First-principles data

| crystal | space group | system | measured | method | remark | result |
|---|---|---|---|---|---|---|
| FeB-type titanium monosilicide (100) surface | Pnma, No. 62 | 6.5-Å-thick slab | - | PW91 | doubtful | DOS within ~0.2 eV of EF 0.566 states/eV per atom |
| ordered InSe0.5S0.5 | R3m, No. 160 | two-dimensional crystal, number of layers: 1 | - | BLYP+D3 | doubtful | EA 4.6 eV |
| BiBaO2Cl | Cmcm, No. 63 | - | band gap 3.71 eV (powder, UV-vis diffuse reflectance) | PBE | - | calculated band gap Eg 3.4 eV |
| InScO3 (indium scandium oxide) | R3c, No. 161 | - | - | PBE | - | cell length a 5.459 Å; unit cell dimension c 14.62 Å; ρ 5.488 g/cm³; average nearest-neighbor distance 2.091 Å; minimum distance between any two atoms 2.076 Å |
| intermetallic PdAu2 (001) surface | I4/mmm, No. 139 | 12.1-Å-thick slab | - | WC | - | work function 5.2 eV |
| BaCl2 | - | (10-10) film, about 14 Å thick | - | HSE06@PBE | - | calculated lowest direct bandgap 6.040 eV |
| TiSnSe4 (titanium tin selenide) | P2/m, No. 10 | - | - | LDA (VWN) | - | DOS within ~0.2 eV of EF 0.313 states/eV per atom |
| zinc blende Sn0.5Ge0.5 | - | neutral Sn-on-Ge antisite defect, 32-atom supercell, Sn-rich conditions | - | PBE | - | ΔEf 0.1 eV |
| Cd3ZnCl6Br2 | P3m1, No. 156 | - | - | PBE+D3(BJ) | - | bulk modulus B0 20 GPa |
| KNaSe | Pnma | (100) surface, 8.1 Å film | - | PBE | - | average nearest-neighbor distance 2.979 Å; film thickness (nucleus to nucleus) 9.610 Å; minimum distance between any two atoms 2.718 Å |
| ordered Hf0.5Ti0.5Si2 | Amm2, No. 38 | - | - | LDA | - | DOS within ~0.2 eV of EF 0.240 states/eV per atom |
| rock salt rubidium fluoride | - | neutral Rb-site vacancy, 32-atom supercell, Rb-rich conditions | - | PET-OMat-S (machine-learned potential) | - | ΔEf 3.6 eV |
| calcium hydride (110) surface | Fm-3m, No. 225 | 17.1-Å-thick slab | - | LDA | - | work function 2.5 eV |
| CdI2-type cobalt dioxide | - | two-dimensional crystal, number of layers: 1 | - | rev-vdW-DF2 | - | magnetization M 0.3 Bohr magnetons per atom |
| ScAl5In2N8 (scandium aluminum indium nitride) | P2/m, No. 10 | - | - | PBEsol | - | enthalpy of mixing ΔH_mix from the R-3m end members Sc3InN4 and Al3InN4 25.02 meV per atom |
| perovskite calcium zirconium sulfide | - | - | - | PBE | - | ΔEf -1.8 eV atom⁻¹ |